1. Rh$_{2}$Be$_{2}$Zn [P4/mbm]: r2SCAN shear modulus 97 GPa, Young's modulus 250 GPa
2. CuSn$_{2}$ [Fm$\bar{3}$m]: r²SCAN+rVV10 formation energy 0.06 eV/atom
3. FeSn$_{4}$ [P4/mmm]: r2SCAN energy of the cheapest swap of two unlike atoms 2.60 eV
4. Cu$_{2}$InBSe$_{4}$ [I$\bar{4}$2m]: r²SCAN+rVV10 magnetic moment 0.00 μB/atom
5. Heusler Co$_{2}$FeGa: r2SCAN formation energy -0.25 eV/atom [experimental value: formation enthalpy -103.2 kJ/mol (powder, 298 K, high-temperature direct synthesis calorimetry)]
6. rock-salt ZrP, spin-restricted: r2SCAN formation energy -1.51 eV/atom
7. ordered Rb$_{0.5}$K$_{1.5}$OsO$_{3}$ [P$\bar{3}$]: HSE06 calculated band gap 3.22 eV
8. Cd7ZnIn16Br32 [C2/m]: HSEsol magnetic moment 0.00 μB/atom
9. stannite copper zinc germanium sulfide: HSE06 complexity factor of the holes in HSE06 1.9, hole mass in HSE06, in the lightest direction 0.75 mₑ, hole mass in HSE06, in the heaviest direction 0.75 mₑ, least vertical distance from the holes' band to the next, near its edge, in HSE06 0.02 eV, assured complexity factor of the holes in HSE06 1.9, assured density-of-states mass of the holes in HSE06 1.14 mₑ
10. Sc$_{2}$WRu$_{3}$ [Cmmm]: r2SCAN shear modulus 101 GPa, Young's modulus 259 GPa
11. LuCoC$_{2}$ [Amm2]: r²SCAN+rVV10 bulk modulus 194 GPa
12. Ce$_{2}$ZnSb$_{4}$ [P$\bar{4}$m2]: r²SCAN+rVV10 density 7.18 g/cm³, energy above competing phases -40 meV/atom, cohesive energy 3.94 eV/atom, states at Fermi level 0.47 per eV per atom
13. GaAs [I4/mmm]: r²SCAN+rVV10 bulk modulus 60 GPa [experimental value: GaAs (cubic, F-43m): bulk modulus 75 GPa]
14. Sc$_{4}$Si$_{2}$N [I4/mmm]: r2SCAN density 3.29 g/cm³, energy above competing phases 94 meV/atom, cohesive energy 5.43 eV/atom, states at Fermi level 0.73 per eV per atom
15. Ti2Al4C5 [R-3m]: r2SCAN volume 10.9 Å³/atom
16. Gd$_{2}$Si$_{2}$O$_{7}$(10$\bar{1}$) surface [P2$_{1}$/c]: r2SCAN ionization potential 7.22 eV
17. Ca$_{3}$Mg$_{2}$Cu$_{2}$P$_{4}$ [P$\bar{3}$m1], interstitial Ga (Ga$_{\mathrm{i}}$): a hydrogen-like model (on r²SCAN's band mass) (remark: a hydrogen-like estimate) defect's donor level, below the conduction-band bottom 0.03 eV, defect's deepest level, from the nearer band edge 0.03 eV
18. ZnAu2AlF7 [Imma]: r2SCAN magnetic moment 0.00 μB/atom
19. KBa2Bi3O9 [P-3m1]: r2SCAN elongation of the equilibrium shape 1, flatness of the equilibrium shape 1.055, share of the equilibrium shape on its main form of face 16 %, mean surface energy of the equilibrium shape 0.78 J/m², formation energy of a 5 nm particle -1.676 eV per atom, sphericity of the equilibrium shape 0.96
20. LiTmW2O8 [P2/c], (111) surface: r2SCAN surface energy 0.65 J/m2
21. Li$_{3}$Sc$_{5}$Te$_{8}$ [R$\bar{3}$m]: r²SCAN+rVV10 magnetic moment 0.00 μB/atom
22. CaV2O6 [C2/m]: HSE06 calculated band gap 4.10 eV
23. Cd15Be8PdO24 [P1]: r2SCAN shear modulus 43 GPa, Young's modulus 116 GPa
24. Ta$_{8}$B$_{11}$ [Cmcm]: r2SCAN formation energy -0.82 eV/atom